Calculations on Ca4Cd5FHO9 (space group P-3m1) with HSE06+D3 yield an atomic volume of 12.5 Å^3/atom. With r2SCAN+rVV10, we obtain for C4CaHg (space group Fmmm) an atomic volume of 14.1 Å^3/atom. With r2SCAN+rVV10, we obtain for In4Se3Te (space group R-3m) an atomic volume of 31.3 Å^3/atom. Calculations on Cl6TlY (space group P2_1/c) with r2SCAN+rVV10 yield an atomic volume of 26.5 Å^3/atom. Calculations on Ga2Sc3 (space group P4/mbm) (NM calculation) with r²SCAN yield an atomic volume of 20.6 Å^3/atom. In experiments on Ga2Sc3 (I4/mcm), the volume is 20.35 Å³/atom (diffraction). With r²SCAN, we obtain for AgHgLaO4Sr (space group P2/m) an atomic volume of 19.7 Å^3/atom. With r²SCAN, we obtain for Zr2AsTe2 (space group R-3m) an atomic volume of 27.1 Å^3/atom. Calculations on LaO3Y (space group Pnma) with HSE yield an atomic volume of 14.2 Å^3/atom. With r²SCAN, we obtain for GdNaPd14S16 (space group C2) an atomic volume of 17.9 Å^3/atom. With r²SCAN, we obtain for Li2N3ScSi (space group C2/m) (NM calculation) an atomic volume of 10.1 Å^3/atom. With r2SCAN+U+rVV10, we obtain for NiTcSbO7 (space group P-3) an atomic volume of 13.1 Å^3/atom. With r²SCAN, we obtain for MnNiSi (space group P-62m) an atomic volume of 12.1 Å^3/atom. Calculations on Al2C (space group R-3m) with r²SCAN yield an atomic volume of 13.2 Å^3/atom. With r²SCAN, we obtain for Ac3Fe2Sb6 (space group P2/c) an atomic volume of 29.6 Å^3/atom. Calculations on Ca2Co2O5 (space group Pnma) with r2SCAN+U yield an atomic volume of 11.9 Å^3/atom. As measured, Ca2Co2O5 (Pbcm) has a volume of 11.94 Å³/atom (100 K, diffraction). Calculations on Ni5Sc3Sn5Zr2 (space group Imm2) with r²SCAN yield an atomic volume of 19.2 Å^3/atom. With r²SCAN, we obtain for Be2Li6O5 (space group P-1) an atomic volume of 8.3 Å^3/atom. With r²SCAN, we obtain for C2Mo4Ni (space group I4/mmm) an atomic volume of 12.0 Å^3/atom. Calculations on InLa5Se4 (space group I4/m) with r2SCAN+rVV10 yield an atomic volume of 29.6 Å^3/atom. With r2SCAN+rVV10, we obtain for AlCs2GaTe4 (space group C2) an atomic volume of 39.8 Å^3/atom. Calculations on BaCuGa (space group I4_1md) with r²SCAN yield an atomic volume of 26.5 Å^3/atom. With r²SCAN, we obtain for La2Pd8Si3As2 (space group Cmce) an atomic volume of 18.1 Å^3/atom. With r2SCAN+rVV10, we obtain for CsF6In2K (space group Pmn2_1) an atomic volume of 19.3 Å^3/atom. With r2SCAN+rVV10, we obtain for AuCs2Ga7 (space group R-3m) an atomic volume of 29.1 Å^3/atom. With HSEsol, we obtain for S4SiZn2 (space group C222_1) an atomic volume of 20.4 Å^3/atom. Calculations on LiNaRb6Si8 (space group P2_13) (NM calculation) with r2SCAN+rVV10 yield an atomic volume of 32.5 Å^3/atom. With PBE0, we obtain for CaF5LaOPb (space group P3m1) an atomic volume of 15.7 Å^3/atom. Calculations on NaO6Pr2Ru (space group P2_1/c) with r²SCAN yield an atomic volume of 13.1 Å^3/atom. Measurements on it find a volume of 12.89 Å³/atom (diffraction). With r2SCAN+rVV10, we obtain for TlBaCaY(C2O4)4·8H2O (space group I-4) an atomic volume of 11.2 Å^3/atom. With r2SCAN+rVV10, we obtain for AlGeSiTe3Zr3 (space group Pmn2_1) an atomic volume of 21.5 Å^3/atom. With HSEsol, we obtain for AsOSmZn (space group R-3m) an atomic volume of 17.7 Å^3/atom. Calculations on Ca9CuLiNi4O32PbSi8 (space group P1) with r²SCAN yield an atomic volume of 12.6 Å^3/atom.